Computed values

* Hf3Al4C6 (R-3m), (0001) in-plane biaxial strain of -2.25%: PET-OMAD-S (machine-learned potential) strain energy 18.01 meV per atom, mean in-plane normal stress in the tension-positive convention -11.30 GPa
* ordered Hf0.5Zr0.5S2 (I-4m2): GGA-PBEsol theoretical density 4.843 g/cc, average nearest-neighbour interatomic distance 2.508 Å, lattice parameter a 5.021 Å, lattice constant c 10.83 Å, mean bond length between the S site and its 3 nearest neighbours 2.517 Å
* As2O3 (diarsenic trioxide), sheet: PBEsol+D3(BJ) (remark: doubtful: it includes the strain energy of another functional's geometry) heat of formation -1.1 eV atom⁻¹
* ZrOS (zirconium oxide sulfide) (P-4m2): GGA-PBEsol (remark: doubtful: the cell is unstable against strain in DFT) elastic constant C11 93.60 GPa, elastic constant C12 89.63 GPa, elastic constant C13 39.32 GPa, elastic constant C33 27.83 GPa, elastic constant C44 -18.62 GPa
* 2H-zinc monoselenide, at 2 GPa: GGA-PBE volume per atom 23 Å³ per atom [experiment: ZnSe (P63mc) at ambient pressure: volume = 22.39 Å³/atom (diffraction)]
* Na4B2O5 (C2/c), (100) in-plane biaxial strain of +2%: GGA-PBE lattice parameter a 10.55 Å, lattice constant b 8.230 Å, lattice constant c 6.538 Å, theoretical density 2.415 g/cc, average nearest-neighbour interatomic distance 1.741 Å, shortest bond length from O to its first coordination sphere 1.372 Å [experiment: Na4B2O5 (C2/c): a = 10.618, b = 8.015, c = 6.287 Å (on the paper's own axes)]
* ordered HgS0.5Se0.5 (P-4m2): Stillinger-Weber (force field) Hill shear modulus 21.27 GPa, Hill-averaged Young's modulus 56.99 GPa, elastic constant C11 90.49 GPa, elastic constant C12 38.98 GPa, elastic constant C13 48.65 GPa, elastic constant C33 80.33 GPa
* antiperovskite AlLa3C, (001) in-plane biaxial strain of -3%: PET-MAD-S 1.6 (machine-learned potential) strain energy 25.33 meV per atom, mean in-plane normal stress in the tension-positive convention -5.172 GPa